Calculated properties

- FePd₅Sb (P4/mmm, No. 123), uniaxially strained by -2.25% along [110]: AM05 net magnetic moment μ 0.00 Bohr magnetons per atom
- PbTiO₃ (R3m, No. 160), lattice fixed to that of PbHfO₃: TASK photon energy at which the absorption coefficient reaches 10 μm⁻¹ 4.000 eV, reflectance (589 nm) 16.68 %, index of refraction n for 589 nm light 2.381, extinction coefficient k at 589 nm 0.000, index of refraction n for 193 nm light 2.409, extinction coefficient k at 193 nm 0.969 [measured: unstrained PbTiO3 (tetragonal, P4mm): refractive index 2.75 (at 589 nm)]
- Ti₃VCrN₅ (R3m, No. 160), +2% (0001) biaxial strain, out-of-plane dimension fixed: hybrid DFT (HSE06) net magnetic moment μ 0.38 Bohr magnetons per atom
- TiRh4Al5 (P4/mmm), -0.75% biaxial strain in the (001) plane: WC DOS within ~0.2 eV of EF 0.337 states/eV per atom
- corundum-type In₂O₃: hybrid DFT (HSE06) V/N 12.7 Å³/atom [measured: volume 12.61 Å³/atom (diffraction)]
- ordered Ga₀.₅Al₀.₅P₀.₅As₀.₅ (Pmm2, No. 25), at a pressure of 1.5 GPa: GFN1-xTB (tight binding) V/N 21.7 Å³/atom
- PdAuSb₂ (P3̄m1, No. 164), at a pressure of 2 GPa: SevenNet-l3i5 (machine-learned potential) shear modulus (VRH average) 13.92 GPa, Young's modulus E in the Hill approximation 39.89 GPa, elastic stiffness constant C11 119.3 GPa, elastic stiffness constant C12 95.13 GPa, elastic stiffness constant C13 84.20 GPa, elastic stiffness constant C33 128.6 GPa
- HSbTe2 (C2/m): DFT-LDA calculated electronic band gap 0.00 eV
- RhCo₂Cu₂Al (Imm2, No. 44): PBEsol+DMFT calculated electronic band gap 0.00 eV
- HgMn3Se3Te (P3m1): DFT (PBEsol) (remark: not the ground state) shear modulus (VRH average) 11.85 GPa, Young's modulus E in the Hill approximation 32.79 GPa, elastic stiffness constant C11 64.72 GPa, elastic stiffness constant C12 41.68 GPa, elastic stiffness constant C13 37.42 GPa, elastic stiffness constant C33 61.77 GPa
- Hg2SnGeP4 (I-4): GW (G₀W₀@HSE06) calculated smallest direct gap 0.641 eV
- ordered Ba₀.₅Sr₀.₅Tl₂Se₂ (P2/m, No. 10), lattice fixed to that of BaSrTl₄S₄: DFT (r2SCAN) harmonic mean of the directional hole effective masses 0.288 m0
- ordered Al₀.₅Ga₀.₅N (P3m1, No. 156), uniaxially strained by -2.4% along [112̄0]: hybrid DFT (HSE06) V/N 10.7 Å³/atom
- Fe₂Ni₉Pb (P4/mmm, No. 123): MACE-MPA-0 (machine-learned potential) (remark: without LO-TO splitting) highest optical phonon frequency at Γ 256 1/cm
- MgAlB₄ (P6/mmm, No. 191): HSE12 DOS within ~0.2 eV of EF 0.073 states/eV per atom
- TaW₅Ti (Fmm2, No. 42): MACE-MPA-0 (machine-learned potential) shear modulus (VRH average) 105.5 GPa, Young's modulus E in the Hill approximation 281.0 GPa, polycrystalline Poisson's ratio ν (Hill average) 0.332, polycrystalline longitudinal sound velocity 5.028 km s⁻¹, vt (polycrystal) 2.521 km s⁻¹, θD from elastic constants 331.3 K
- Ir₈Pt (I4/mmm, No. 139): PET-OMat-S (machine-learned potential) bulk modulus B0 322 GPa
- beta-PbO, at a pressure of 3 GPa: DD-RSH-CAM calculated electronic band gap 2.99 eV [measured: PbO (massicot, Pbcm) at ambient pressure: band gap 2.8 eV]
- monoclinic NbTe2 (C2/m), -1.5% biaxial strain in the (100) plane: DFT (r2SCAN) lattice parameter a 15.22 Å, lattice parameter b 3.638 Å, c-axis length 9.462 Å, calculated density 7.087 g/cc, average nearest-neighbor distance 2.747 Å, shortest center-to-vertex distance in the Te coordination polyhedron 2.674 Å [measured: NbTe2 (C2/m): a = 19.321, b = 3.634, c = 9.308 Å (295 K, powder XRD, on the paper's own axes); unstrained NbTe2 (C2/m): density 7.6 g/cm³]
- AuCuO2 (R-3m): HISS+SOC calculated electronic band gap 0.00 eV
- COSe (R3m, No. 160), at a pressure of 2 GPa: HISS calculated electronic band gap 5.15 eV
- SnTe₂ (R3̄m, No. 166): rev-vdW-DF2 (remark: doubtful: it relaxed to a cell whose proportions differ from the given one's by over 8%) DOS within ~0.2 eV of EF 0.610 states/eV per atom
- BaSrAu₃Al₄As (Pmm2, No. 25): hybrid DFT (HSE06) calculated electronic band gap 0.00 eV
- Hf₃FeCo₂ (P3̄m1, No. 164): DFT (PBEsol) V/N 15.0 Å³/atom